Calculated properties

* ordered HfSnS$_{1.5}$Te$_{2.5}$ in Pm, no. 6: SevenNet-0 (machine-learned potential) (remark: doubtful: it includes the strain energy of another functional's geometry) ΔE$_{f}$ -0.7 eV per atom
* W3MoSi8 in Pmmm, Ge substituting for Si (next to 1 Mo, 5 Si and 4 W), 1 in 16: DFT-LDA density of electronic states g(E) within roughly 0.4 eV on either side of the Fermi level 0.148 states/eV per atom
* Cr, (001)-cut slab, about 10 Å thick, with Ni for the outermost Cr: DFT (PBE) density of electronic states g(E) within roughly 0.2 eV on either side of the Fermi level 1.224 states/eV per atom, maximum site-projected spin moment 0.000 μB
* ordered TlBr$_{0.75}$Cl$_{0.25}$ in Pm$\bar{3}$m, no. 221: PW91 calculated band gap 2.2 eV
* In$_{2}$AlSb$_{3}$ in P3m1, no. 156: PET-OMat-S (machine-learned potential) average volume per atom 34 Å³/atom
* Tl$_{3}$VS$_{4}$ in I$\bar{4}$3m, no. 217, I-on-S substitution, 1 in 16: DFT (PBEsol) a-axis lattice constant 7.495 angstrom, average distance from the impurity site to its closest neighbour 2.578 angstrom, per-atom volume change ΔV/V$_{0}$ 2.598 %
* Sr$_{2}$MgB$_{2}$O$_{6}$ in C2/m, no. 12: r2SCAN+rVV10 calculated band gap 5.2 eV [measured: optical gap = 7.21 eV (single crystal, UV cut-off edge in transmission)]
* wurtzite ZnS, (11$\bar{2}$0) face, 7.7 Å film: r2SCAN meta-GGA surface energy γ 0.5 J/m²